Compound & Symmetry & System & Functional & Result & measured \\
\hline
Fe7Pd & Cmmm & - & PBE & length of lattice vector a 2.906 Å; b-axis lattice constant 4.163 Å; cell length c 16.23 Å; density ρ 8.410 g/cm³; mean NN distance 2.460 Å; minimum first-shell distance around Pd 2.539 Å & - \\
Ti$_{3}$ZrSi$_{4}$ & Cc, no. 9 & -0.75% biaxial strain in the (001) plane & PBE & length of lattice vector a 7.317 Å; b-axis lattice constant 13.25 Å; cell length c 6.290 Å; density ρ 4.649 g/cm³; mean NN distance 2.492 Å; minimum first-shell distance around Ti 2.559 Å & - \\
VHf$_{2}$N$_{3}$ & P-3m1, no. 164 & +1.2% biaxial strain in the (11-20) plane & r2SCAN & length of lattice vector a 3.165 Å; cell length c 15.09 Å; density ρ 11.56 g/cm³; mean NN distance 2.171 Å; minimum first-shell distance around V 2.028 Å; d$_{max}$ from V to its first coordination shell 2.343 Å & - \\
AlScN$_{2}$ & R-3m, no. 166 & - & r2SCAN & length of lattice vector a 3.040 Å; cell length c 29.54 Å; density ρ 4.213 g/cm³; mean NN distance 2.116 Å & - \\
Si$_{3}$CGe$_{2}$ & Imm2, no. 44 & +1% uniaxial strain along [010] & PBE & length of lattice vector a 3.639 Å; b-axis lattice constant 11.14 Å; cell length c 5.187 Å; density ρ 3.815 g/cm³; mean NN distance 2.098 Å; minimum first-shell distance around Ge 2.373 Å & - \\
AlGa$_{3}$P$_{2}$As$_{2}$ & Pm, no. 6 & +0.8% biaxial strain in the (001) plane & PBE & length of lattice vector a 5.658 Å; b-axis lattice constant 4.008 Å; cell length c 7.928 Å; density ρ 4.137 g/cm³; mean NN distance 2.412 Å; minimum first-shell distance around P 2.385 Å & - \\
AlW$_{3}$C$_{2}$ & P6$_{3}$/mmc, no. 194 & - & PBEsol & length of lattice vector a 3.035 Å; cell length c 18.53 Å; density ρ 13.53 g/cm³; mean NN distance 2.229 Å; minimum first-shell distance around Al 2.805 Å; d$_{max}$ from Al to its first coordination shell 3.035 Å & - \\
Sn$_{2}$SiGe$_{3}$ & P3m1, no. 156 & -1.5% biaxial strain in the (0001) plane & r2SCAN & length of lattice vector a 4.123 Å; cell length c 20.85 Å; density ρ 5.231 g/cm³; mean NN distance 2.521 Å; minimum first-shell distance around Sn 2.555 Å; d$_{max}$ from Sn to its first coordination shell 2.666 Å & - \\
EuRhAu2Si2 & Cmmm & - & PBE+U & length of lattice vector a 6.132 Å; b-axis lattice constant 9.396 Å; cell length c 3.918 Å & - \\
RbLaCrO4 & Pbcm & - & PBE+U & length of lattice vector a 13.48 Å; b-axis lattice constant 5.546 Å; cell length c 5.563 Å & - \\
Ga$_{6}$Mn$_{6}$Zr & Immm, no. 71 & - & PBE & length of lattice vector a 5.058 Å; b-axis lattice constant 8.450 Å; cell length c 8.589 Å & - \\
silver tantalate & R-3c, no. 167 & - & PBEsol & length of lattice vector a 5.478 Å; cell length c 13.82 Å; density ρ 9.344 g/cm³; mean NN distance 2.066 Å; minimum first-shell distance around Ag 2.362 Å; d$_{max}$ from Ag to its first coordination shell 2.362 Å & AgTaO3 (perovskite type): density = 9.244 g/cm³ (X-ray cell volume) \\
Al$_{2}$GaPAs$_{2}$ & P3m1, no. 156 & at 2 GPa & PBEsol & length of lattice vector a 3.931 Å; cell length c 9.617 Å; density ρ 3.929 g/cm³; mean NN distance 2.392 Å; minimum first-shell distance around Ga 2.418 Å; d$_{max}$ from Ga to its first coordination shell 2.427 Å & - \\
Co$_{2}$SO$_{4}$F$_{2}$ & C2/c, no. 15 & - & PBE+U & length of lattice vector a 13.16 Å; b-axis lattice constant 4.662 Å; cell length c 8.043 Å; lattice parameter β (conventional cell) 126.7 degrees & - \\
InPO4 & P3121 & - & r2SCAN & length of lattice vector a 4.937 Å; cell length c 11.72 Å; density ρ 4.226 g/cm³; mean NN distance 1.619 Å & InPO4 (orthorhombic, Cmcm): density = 4.9 g/cm³ (298 K) \\
BiScSr$_{2}$O$_{6}$ & P4/mmm, no. 123 & - & PBE & length of lattice vector a 4.189 Å; cell length c 8.356 Å; density ρ 5.948 g/cm³; mean NN distance 2.220 Å & - \\
AlRu$_{2}$W & Fm-3m, no. 225 & - & PBEsol & length of lattice vector a 6.074 Å; density ρ 12.24 g/cm³; mean NN distance 2.630 Å & - \\
CuCoFe$_{2}$ & P2/m, no. 10 & +2.4% biaxial strain in the (001) plane & PBE & length of lattice vector a 4.525 Å; b-axis lattice constant 2.584 Å; cell length c 4.378 Å; density ρ 8.112 g/cm³; mean NN distance 2.536 Å; minimum first-shell distance around Fe 2.536 Å & - \\
HfSnSiO$_{6}$ & P2, no. 3 & - & PBE & length of lattice vector a 5.635 Å; b-axis lattice constant 6.356 Å; cell length c 5.741 Å; density ρ 3.811 g/cm³; mean NN distance 1.770 Å; lattice parameter β (conventional cell) 116.8 degrees & - \\
Ni$_{3}$PdGeSi & Pmma, no. 51 & - & PBE & length of lattice vector a 5.007 Å; b-axis lattice constant 3.699 Å; cell length c 8.176 Å; density ρ 8.404 g/cm³; mean NN distance 2.394 Å & - \\
Mn$_{2}$CsP$_{2}$ & I4/mmm, no. 139 & - & PBE & length of lattice vector a 3.816 Å; cell length c 14.80 Å; density ρ 4.695 g/cm³; mean NN distance 2.550 Å; minimum first-shell distance around Mn 2.274 Å; d$_{max}$ from Mn to its first coordination shell 2.274 Å & a = 4.074, c = 14.12 Å (10 K, X-ray powder diffraction) \\
Al$_{2}$Cu$_{2}$Ag & R3m, no. 160 & - & PBE & length of lattice vector a 2.828 Å; cell length c 31.84 Å; density ρ 6.526 g/cm³; mean NN distance 2.628 Å & - \\
VTa$_{3}$O$_{8}$ & P2/m, no. 10 & -2% biaxial strain in the (001) plane & PBE & length of lattice vector a 4.737 Å; b-axis lattice constant 2.940 Å; cell length c 9.931 Å; density ρ 8.666 g/cm³; mean NN distance 1.987 Å; minimum first-shell distance around Ta 1.913 Å & - \\
Ti$_{2}$SrCaO$_{6}$ & Pmm2, no. 25 & - & PBE & length of lattice vector a 3.882 Å; b-axis lattice constant 7.761 Å; cell length c 4.072 Å; density ρ 4.324 g/cm³; mean NN distance 2.015 Å; minimum first-shell distance around Ca 2.427 Å & - \\
MgSrSe$_{2}$ & R-3m, no. 166 & +1.5% biaxial strain in the (0001) plane & PBEsol & length of lattice vector a 4.187 Å; cell length c 19.94 Å; density ρ 4.442 g/cm³; mean NN distance 2.877 Å; minimum first-shell distance around Sr 3.061 Å; d$_{max}$ from Sr to its first coordination shell 3.061 Å & - \\
TiZrGeSi$_{3}$ & C2, no. 5 & -1% biaxial strain in the (001) plane & PBE & length of lattice vector a 4.977 Å; b-axis lattice constant 8.512 Å; cell length c 5.085 Å; density ρ 5.227 g/cm³; mean NN distance 2.627 Å; minimum first-shell distance around Ti 2.653 Å & - \\
Ag$_{3}$Sb & Pmm2, no. 25 & +1.5% biaxial strain in the (001) plane & r2SCAN & length of lattice vector a 3.284 Å; b-axis lattice constant 4.777 Å; cell length c 5.071 Å; density ρ 9.295 g/cm³; mean NN distance 2.932 Å; minimum first-shell distance around Sb 2.968 Å & Ag3Sb (Pmm2): a = 3.008, b = 4.828, c = 5.214 Å (diffraction, on the paper's own axes); unstrained Ag3Sb (dyscrasite, Pmm2): density = 9.74 g/cm³ \\
W$_{3}$NbSe$_{8}$ & Imm2, no. 44 & at 6 GPa & PBE+D3(BJ) & length of lattice vector a 3.255 Å; b-axis lattice constant 24.17 Å; cell length c 5.640 Å; density ρ 9.554 g/cm³; mean NN distance 2.521 Å; minimum first-shell distance around Se 2.516 Å & - \\
B11 AgZr & - & - & PBEsol & length of lattice vector a 3.445 Å; cell length c 6.529 Å; density ρ 8.534 g/cm³; mean NN distance 2.877 Å & a = 3.468, c = 6.603 Å (diffraction) \\
MgTaNbO6 & P-421m & - & PBEsol & length of lattice vector a 4.726 Å; cell length c 9.165 Å; density ρ 6.395 g/cm³; mean NN distance 1.988 Å; minimum first-shell distance around Nb 1.964 Å; d$_{max}$ from Nb to its first coordination shell 1.995 Å & - \\
cubic STO & - & +1% biaxial strain in the (111) plane & PBE & length of lattice vector a 3.960 Å; density ρ 4.908 g/cm³; mean NN distance 2.141 Å; minimum first-shell distance around Ti 1.980 Å; d$_{max}$ from Ti to its first coordination shell 1.980 Å; lattice strain perpendicular to the (111) planes -0.594 % & unstrained SrTiO3 (Pm-3m): density = 5.13 g/cm³ (specific gravity); unstrained SrTiO3 (perovskite, Pm-3m): a = 3.92 Å (cubic perovskite cell) \\
HfZrSr$_{2}$O$_{6}$ & I4/m, no. 87 & - & PBEsol & length of lattice vector a 5.726 Å; cell length c 8.291 Å; density ρ 6.609 g/cm³; mean NN distance 2.173 Å & - \\